Simulation summary

We ran PET-OMat-S (machine-learned potential) on In₄Ga₃As₃Sb₄ in Cm and found that its shear modulus (Hill average) is 24.66 GPa, its Young's modulus (Hill average) is 62.33 GPa, its Poisson's ratio (Hill average) is 0.264, its Vickers hardness (empirical estimate) is 3.724 GPa, its longitudinal speed of sound in a polycrystal is 3.794 km/s and its transverse speed of sound in a polycrystal is 2.149 km/s. We ran SevenNet-l3i5+D3(BJ) (machine-learned potential) on ZnTlGaO₄ in R3m (fixed ZnTlAlO₄ cell) and found that its shear modulus (Hill average) is 38.29 GPa, its Young's modulus (Hill average) is 107.2 GPa, its elastic constant C11 is 231.0 GPa, its elastic constant C12 is 162.2 GPa, its elastic constant C13 is 142.4 GPa and its elastic constant C33 is 258.8 GPa. When B₃PAsSb in P3m1 is calculated with PET-MAD-S 1.6 (machine-learned potential), the shear modulus (Hill average) is 109.3 GPa, the Young's modulus (Hill average) is 258.2 GPa, the elastic constant C11 is 289.5 GPa, the elastic constant C12 is 63.53 GPa, the elastic constant C13 is 43.85 GPa and the elastic constant C33 is 330.5 GPa. When W2TeO9 in Cmmm is calculated with PET-OMAD-S (machine-learned potential), the shear modulus (Hill average) is 103.6 GPa and the Young's modulus (Hill average) is 255.0 GPa. When RuNiSi₄ in R3̄m is calculated with SevenNet-0 (machine-learned potential), the shear modulus (Hill average) is 3.42 GPa, the Young's modulus (Hill average) is 10.18 GPa, the elastic constant C11 is 140.9 GPa, the elastic constant C12 is 136.4 GPa, the elastic constant C13 is 138.6 GPa and the elastic constant C33 is 167.9 GPa. When Fe₂Co₂Pd₃Ni in P2/m is calculated with EAM (force field), the shear modulus (Hill average) is 53.61 GPa, the Young's modulus (Hill average) is 145.5 GPa, the Poisson's ratio (Hill average) is 0.357, the longitudinal speed of sound in a polycrystal is 4.946 km/s, the transverse speed of sound in a polycrystal is 2.332 km/s and the elastic Debye temperature is 334.1 K. As measured, CdS (P63mc) has a shear modulus of 15 GPa (hexagonal, 293 K, polycrystal average from single-crystal data), a Young's modulus of 42 GPa (hexagonal, polycrystal, 293 K), a C11 of 90.7 GPa, a C12 of 58.1 GPa (wurtzite, 300 K) and a C13 of 51 GPa. We ran PBEsol+D3(BJ) on hexagonal CdS and found that its shear modulus (Hill average) is 14.99 GPa, its Young's modulus (Hill average) is 42.07 GPa, its elastic constant C11 is 91.88 GPa, its elastic constant C12 is 65.23 GPa and its elastic constant C13 is 57.35 GPa. When ZrGeO₄ in P4/nbm is calculated with MACE-MPA-0+D3(BJ) (machine-learned potential), the shear modulus (Hill average) is 74.04 GPa, the Young's modulus (Hill average) is 200.3 GPa, the Poisson's ratio (Hill average) is 0.353, the longitudinal speed of sound in a polycrystal is 7.387 km/s, the transverse speed of sound in a polycrystal is 3.523 km/s and the elastic Debye temperature is 537.5 K. When geikielite (MgTiO₃) in R3̄ (fixed MgGeO₃ cell) is calculated with PET-MAD-S 1.6 (machine-learned potential), the shear modulus (Hill average) is 101.3 GPa, the Young's modulus (Hill average) is 263.1 GPa, the elastic constant C11 is 377.7 GPa, the elastic constant C12 is 181.6 GPa, the elastic constant C13 is 130.3 GPa and the elastic constant C33 is 328.9 GPa. When Ag₄CuNiIn₂ in Pmm2 is calculated with MACE-MPA-0 (machine-learned potential), the shear modulus (Hill average) is 22.58 GPa, the Young's modulus (Hill average) is 62.45 GPa, the Poisson's ratio (Hill average) is 0.383, the longitudinal speed of sound in a polycrystal is 3.548 km/s, the transverse speed of sound in a polycrystal is 1.545 km/s and the elastic Debye temperature is 201.3 K. We ran MACE-MPA-0 (machine-learned potential) on NdFe₃B₄ in Pm and found that its shear modulus (Hill average) is 85.21 GPa, its Young's modulus (Hill average) is 212.8 GPa, its Poisson's ratio (Hill average) is 0.249, its longitudinal speed of sound in a polycrystal is 6.086 km/s, its transverse speed of sound in a polycrystal is 3.519 km/s and its elastic Debye temperature is 527.6 K. In experiments on ZnSnAs2 (I-42d), the Young's modulus is 98 GPa. We ran WC on chalcopyrite ZnSnAs₂ (remark: doubtful) and found that its shear modulus (Hill average) is 29.47 GPa, its Young's modulus (Hill average) is 76.93 GPa, its elastic constant C11 is 89.38 GPa, its elastic constant C12 is 51.69 GPa, its elastic constant C13 is 53.74 GPa and its elastic constant C33 is 96.03 GPa. When InS in R3m is calculated with PBE+D3(BJ), the shear modulus (Hill average) is 16.78 GPa, the Young's modulus (Hill average) is 42.38 GPa, the elastic constant C11 is 75.15 GPa, the elastic constant C12 is 24.77 GPa and the elastic constant C13 is 13.81 GPa. We ran SevenNet-l3i5 (machine-learned potential) on Ti₃Cr₃Al₂C₄ in P3̄m1 and found that its shear modulus (Hill average) is 76.90 GPa, its Young's modulus (Hill average) is 202.7 GPa, its elastic constant C11 is 305.0 GPa, its elastic constant C12 is 139.5 GPa, its elastic constant C13 is 128.2 GPa and its elastic constant C33 is 269.4 GPa. When Li₂NbVO₆ in R3 is calculated with SevenNet-l3i5 (machine-learned potential), the shear modulus (Hill average) is 28.01 GPa, the Young's modulus (Hill average) is 74.52 GPa, the elastic constant C11 is 175.5 GPa, the elastic constant C12 is 84.37 GPa, the elastic constant C13 is 20.54 GPa and the elastic constant C33 is 104.1 GPa. We ran SevenNet-0+D3(BJ) (machine-learned potential) on ordered Na₀.₅Li₀.₅MnO₂ in P2 and found that its shear modulus (Hill average) is 37.97 GPa, its Young's modulus (Hill average) is 101.0 GPa, its Poisson's ratio (Hill average) is 0.329, its longitudinal speed of sound in a polycrystal is 6.034 km/s, its transverse speed of sound in a polycrystal is 3.044 km/s and its elastic Debye temperature is 466.7 K. We ran PET-OMat-S (machine-learned potential) on CdMgTe2 in P3m1 and found that its shear modulus (Hill average) is 12.70 GPa, its Young's modulus (Hill average) is 33.96 GPa, its elastic constant C11 is 53.48 GPa, its elastic constant C12 is 28.95 GPa, its elastic constant C13 is 22.38 GPa and its elastic constant C33 is 58.61 GPa. When BiAsTe2 in P3m1 is calculated with MACE-MPA-0+D3(BJ) (machine-learned potential), the shear modulus (Hill average) is 16.02 GPa, the Young's modulus (Hill average) is 43.12 GPa, the elastic constant C11 is 74.13 GPa, the elastic constant C12 is 30.76 GPa, the elastic constant C13 is 37.89 GPa and the elastic constant C33 is 58.38 GPa. We ran MACE-MPA-0+D3(BJ) (machine-learned potential) on YLuAl₂O₆ in P3̄m1 and found that its shear modulus (Hill average) is 86.03 GPa, its Young's modulus (Hill average) is 222.2 GPa, its elastic constant C11 is 246.0 GPa, its elastic constant C12 is 121.2 GPa, its elastic constant C13 is 148.4 GPa and its elastic constant C33 is 285.8 GPa. We ran PET-OMat-S (machine-learned potential) on MnFe₂Pd₂Ni₇ in P4mm and found that its shear modulus (Hill average) is 85.45 GPa, its Young's modulus (Hill average) is 218.5 GPa, its elastic constant C11 is 236.9 GPa, its elastic constant C12 is 125.0 GPa, its elastic constant C13 is 132.0 GPa and its elastic constant C33 is 228.1 GPa. When CsCl-type MgPd in Pm3̄m is calculated with PET-MAD-S 1.6 (machine-learned potential), the shear modulus (Hill average) is 30.72 GPa, the Young's modulus (Hill average) is 82.91 GPa, the elastic constant C11 is 106.3 GPa, the elastic constant C12 is 84.66 GPa, the elastic constant C44 is 59.67 GPa and the Poisson's ratio (Hill average) is 0.350. We ran PET-OMat-S (machine-learned potential) on SnZr₅N₈ in F4̄3m and found that its shear modulus (Hill average) is 80.85 GPa, its Young's modulus (Hill average) is 211.8 GPa, its elastic constant C11 is 264.9 GPa, its elastic constant C12 is 146.5 GPa, its elastic constant C44 is 99.62 GPa and its Poisson's ratio (Hill average) is 0.310. When InGaNSb in Pmm2 is calculated with PET-OMat-S (machine-learned potential), the shear modulus (Hill average) is 17.02 GPa and the Young's modulus (Hill average) is 46.69 GPa. We ran PET-MAD-S 1.6 (machine-learned potential) on WMoSiN in Pmm2 and found that its shear modulus (Hill average) is 118.4 GPa, its Young's modulus (Hill average) is 306.7 GPa, its Poisson's ratio (Hill average) is 0.296, its longitudinal speed of sound in a polycrystal is 6.243 km/s, its transverse speed of sound in a polycrystal is 3.362 km/s and its elastic Debye temperature is 478.2 K.